First-principles data

[r²SCAN+rVV10] orthorhombic ordered LaNiGa1.5Al0.5 (Amm2, No. 38), -3% biaxial strain in the (010) plane: average volume per atom = 18.9 A^3/atom
[PBE+D3(BJ)-ATM] tetragonal NbAs (I4_1md, No. 109): average volume per atom = 17.2 A^3/atom [measured: volume 17.39 Å³/atom (diffraction)]